Within GGA-PBEsol, a neutral Ge_i center in ordered Si0.5Ge0.5 (space group P3m1, no. 156) (calculated in a cell of 32 atoms) (remark: doubtful) is found to have a total spin magnetic moment of the cell of 0.427 μB and a maximum site-projected spin moment of 0.036 μB.
Within r²SCAN, CuAu-ordered In0.5Ga0.5Sb is found to have a cell volume per atom of 32.0 Å³ per atom.
Within GGA-PBE, N3 V2 (space group P-3m1, no. 164) is found to have a density of electronic states g(E) within roughly 0.4 eV on either side of the Fermi level of 0.461 states/eV per atom.
Within GGA-PBE, the (11-20) surface of Pb5S4Se (space group R-3m) (4.3 Å film) is found to have a surface energy of 0.17 J/m².
Within GGA-PBEsol, a Ce_Y center in Ru2 Si2 Y1 (space group I4/mmm, no. 139) (1 out of 5) is found to have a density of electronic states g(E) within roughly 0.4 eV on either side of the Fermi level of 0.741 states/eV per atom.
Within PET-MAD-S 1.6 (machine-learned potential), the (11-20) surface of TiHfCN (space group R3m) (4.7 Å film) is found to have a surface energy of 3.71 J/m².
N substituting for O (site 2 of 3) in thortveitite-type In2Ge2O7 (space group C2/m) (7.14% N) was studied in GGA-PBE, where its unit-cell parameter a equals 6.692 Å, its b-axis lattice constant equals 9.010 Å, its lattice parameter c equals 5.027 Å, its average distance from the dopant site to its 2 nearest neighbors equals 1.857 Å and its change in cell volume per atom equals -0.472 %.
Measurements on CoFe (Pm-3m) find an ordered moment of 2.9 μB (for Fe). B2 CoFe (space group Pm-3m) was studied in GGA-PBEsol, where its density of electronic states g(E) within roughly 0.2 eV on either side of the Fermi level equals 0.677 states/eV per atom, its mean carrier speed at the Fermi energy equals 4.009 10⁵ m/s, its spin polarization ratio near the Fermi energy equals -55.24 % and its maximum site-projected spin moment equals 2.766 μB.
Al1 As1 In1 Sb1 (space group P3m1, no. 156) was studied in GGA-PBEsol, where its unit-cell parameter a equals 4.318 Å, its lattice parameter c equals 7.083 Å, its density equals 4.915 g/cc, its nearest-neighbor distance averaged over all atoms equals 2.558 Å and its avg. distance from Sb to its 4 NNs equals 2.695 Å.
Within GGA-PBEsol, a neutral V_W center (next to 6 Ge and 4 Si) in ordered WGe0.75Si1.25 (space group Amm2, no. 38) (vs. pure elements, 24 atoms/cell) is found to have an E_f of 2.63 eV.
In the lab, Mg0.5Zn0.5O (alloy, P63mc) shows a band gap of 4.5 eV (film). ordered Mg0.5Zn0.5O (space group P4/mmm, no. 123) was studied in PBE+D3, where its calculated VBM–CBM gap equals 1.74 eV.
Within PBE+D3(BJ), the (100) facet of C1 Li2 Sr2 Te1 (space group Pmn2_1, no. 31) (film thickness 8.2 Å) is found to have a calculated VBM–CBM gap of 0.45 eV.
Within GGA-PBEsol, a neutral C_Si center in C2 Nb1 Si1 (space group P6_3mc, no. 186) (vs. pure elements, 32 atoms/cell) (remark: doubtful: it includes the strain energy of another functional's geometry) is found to have an E_f of 4.17 eV.
As measured, TiO2 (rutile, P42/mnm) has an electron affinity of 4 eV (single crystal, vacuum-reduced n-type, derived using Au work function 4.9 eV, Au Schottky barrier height). The (100) surface of rutile TiO2 (space group P42/mnm) (13.9 Å film) was studied in GGA-PBE, where its electron affinity (EA) equals 5.37 eV.
Within GGA-PBEsol, the (110) surface of CrCo2Si (space group Fm-3m) (3.9 Å film) is found to have a vacuum work function of 4.69 eV.
Within GGA-PBE, a neutral V_Na center in Bi1 Na1 Se1 Te1 (space group R3m, no. 160) (calculated in a cell of 28 atoms) is found to have a mean radial displacement of the defect's first coordination shell (positive outward) of 0.040 Å and a largest displacement magnitude among host-lattice atoms of 0.089 Å.